Calculated properties

With r²SCAN+rVV10, we obtain for a pyrochlore yttrium dititanate(110) slab (atoms: as cut) a semilocal ionisation energy of 5.81 eV and a semilocal electron affinity of 2.51 eV.
With r²SCAN+rVV10, we obtain for the (011) surface of SbTeS2 (P1) (atoms: as cut) a semilocal ionisation energy of 5.69 eV and a semilocal electron affinity of 4.97 eV.
With r²SCAN+rVV10, we obtain for an InRbTe(101) slab (No. 62) a semilocal ionisation energy of 3.10 eV and a semilocal electron affinity of 2.19 eV.
With r²SCAN+rVV10, we obtain for the (10-10) surface of LiNbO3-type ZnSnO3 (R3c) a semilocal ionisation energy of 7.00 eV and a semilocal electron affinity of 4.98 eV.
Calculations on an AlZnON(010) slab (No. 26) with r²SCAN+D3 (remark: about 0.5 eV less on a face of like energy) yield a semilocal ionisation energy of 6.18 eV and a semilocal electron affinity of 3.65 eV.
In experiments on PbS (Fm-3m), the ionisation energy is 5 eV (photoemission threshold) and the electron affinity is 4.6 eV (300 K). With r²SCAN+rVV10, we obtain for a (100)-oriented surface of galena (lead sulfide) (atoms: as cut) a semilocal ionisation energy of 4.33 eV and a semilocal electron affinity of 3.74 eV.
Calculations on a BeZnSi₂N₄(010) slab (No. 7) (against: TiO2) with r²SCAN+rVV10 (remark: about 0.4 eV less on a face of like energy) yield a semilocal ionisation energy of 6.76 eV and a semilocal electron affinity of 1.53 eV.
Calculations on the (100) surface of Y3Si6N11 (P4bm) with r²SCAN yield a semilocal ionisation energy of 5.21 eV and a semilocal electron affinity of 1.68 eV.
Calculations on a ZnNaAs(100) slab (No. 129) (against: CdTe) with r²SCAN+rVV10 yield a semilocal ionisation energy of 3.96 eV and a semilocal electron affinity of 3.01 eV.
With r²SCAN+rVV10, we obtain for the (21-34) surface of Ba3MoO6 (R-3) (against: CdTe) a semilocal ionisation energy of 4.38 eV and a semilocal electron affinity of 1.61 eV.
With r²SCAN+rVV10, we obtain for a CdMgSi₂P₄(110) slab (No. 82) (against: GaP) a semilocal ionisation energy of 5.70 eV and a semilocal electron affinity of 4.04 eV.
With r²SCAN+rVV10, we obtain for a Ti₂PbO₆(311) slab (No. 60) (remark: about 0.6 eV less on a face of like energy) a semilocal ionisation energy of 7.81 eV and a semilocal electron affinity of 5.51 eV.
Calculations on a Na₃SbSe₃(100) slab (No. 198) (atoms: as cut) with r²SCAN+rVV10 yield a semilocal ionisation energy of 4.81 eV and a semilocal electron affinity of 2.48 eV.
Experimentally, the (110) surface of ZnTe (F-43m) has an ionisation energy of 5.76 eV ((110) face). Experimentally, ZnTe (F-43m) has an electron affinity of 3.5 eV (300 K). With r²SCAN+rVV10, we obtain for a zinc blende ZnTe(110) slab (atoms: as cut, against: water) a semilocal ionisation energy of 5.07 eV and a semilocal electron affinity of 3.13 eV.
With r²SCAN+rVV10, we obtain for a Zn₂BaSi₂O₇(110) slab (No. 63) (atoms: as cut) a semilocal ionisation energy of 7.88 eV and a semilocal electron affinity of 3.93 eV.
With r²SCAN+rVV10, we obtain for an AlZnSbTe(112̄0) slab (No. 156) a semilocal ionisation energy of 4.83 eV and a semilocal electron affinity of 3.62 eV.
Calculations on a ZnMg₂SeS₂(110) slab (No. 36) (against: ZnSe) with r²SCAN+rVV10 yield a semilocal ionisation energy of 6.64 eV and a semilocal electron affinity of 3.26 eV.
With r²SCAN+U+rVV10, we obtain for a Sn₂MnO₆(100) slab (No. 60) (remark: from the mean of two faces 0.4 eV apart) a semilocal ionisation energy of 8.55 eV and a semilocal electron affinity of 6.48 eV.
Calculations on the (0001) surface of ZnMnTeO6 (P312) with r²SCAN+U+rVV10 yield a semilocal ionisation energy of 7.90 eV and a semilocal electron affinity of 5.31 eV.
Calculations on a GeSiSe₃(100) slab (No. 14) with r²SCAN+rVV10 yield a semilocal ionisation energy of 4.73 eV and a semilocal electron affinity of 3.59 eV.
With r²SCAN, we obtain for the (100) surface of CaB2C2 (I4/mcm) (remark: about 2.6 eV more on a face of like energy) a semilocal ionisation energy of 3.40 eV and a semilocal electron affinity of 2.72 eV.
Calculations on the (111) surface of Ba2W2N5 (C2/m) with r²SCAN+rVV10 yield a semilocal ionisation energy of 2.67 eV and a semilocal electron affinity of 2.50 eV.
When the (110) surface of InAs (F-43m) is measured, the ionisation energy is 5.31 eV (single crystal, (110) face, 2.5e+15 carriers per cm³, 300 K, photoelectric emission) and the electron affinity is 4.9 eV (single crystal, (110) face, photoelectric threshold minus gap). With r²SCAN+rVV10, we obtain for a zinc blende indium arsenide(110) slab a semilocal ionisation energy of 5.07 eV and a semilocal electron affinity of 4.94 eV.
Calculations on a Zn₂MgO₃(010) slab (No. 44) (against: water) with r²SCAN yield a semilocal ionisation energy of 6.38 eV and a semilocal electron affinity of 4.39 eV.
With r²SCAN, we obtain for a BaSe₂C₂N₂(100) slab (No. 15) a semilocal ionisation energy of 6.45 eV and a semilocal electron affinity of 2.54 eV.
Calculations on a Ga₂GeO₅(010) slab (No. 2) with r²SCAN+rVV10 (remark: about 0.6 eV less on a face of like energy) yield a semilocal ionisation energy of 8.16 eV and a semilocal electron affinity of 4.70 eV.
Calculations on an Al₂MgPo₄(100) slab (No. 82) with r²SCAN+rVV10 (remark: a learned potential puts a cut that couldn't be used 0.05 J/m² lower) yield a semilocal ionisation energy of 5.74 eV and a semilocal electron affinity of 4.17 eV.
With r²SCAN+rVV10, we obtain for a SnCuEr₃S₇(101̄0) slab (No. 173) (atoms: as cut) (remark: 4f levels left out) a semilocal ionisation energy of 5.65 eV and a semilocal electron affinity of 3.85 eV.
In the lab, the (10-10) surface of GaN (P63mc) shows an electron affinity of 4.06 eV ((10-10) face, scanning tunnelling spectroscopy in vacuum). In the lab, GaN (P63mc) shows an ionisation energy of 7.5 eV (p-type; sum of electron affinity and band gap). Calculations on a wurtzite gallium nitride(101̄0) slab (No. 186) (atoms: as cut) with r²SCAN+rVV10 yield a semilocal ionisation energy of 5.86 eV and a semilocal electron affinity of 3.50 eV.
Calculations on a Nb₂SrO₄(001) slab (No. 57) (against: GaN) with r²SCAN yield a semilocal ionisation energy of 3.17 eV and a semilocal electron affinity of 1.86 eV.
Calculations on the (201) surface of weberite-type La3TaO7 (Cmcm) with r²SCAN (remark: from the mean of two faces 0.3 eV apart) yield a semilocal ionisation energy of 6.30 eV and a semilocal electron affinity of 2.32 eV.
With r²SCAN+rVV10, we obtain for the (11-20) surface of CuScTeS (P3m1) (atoms: as cut) a semilocal ionisation energy of 3.81 eV and a semilocal electron affinity of 3.23 eV.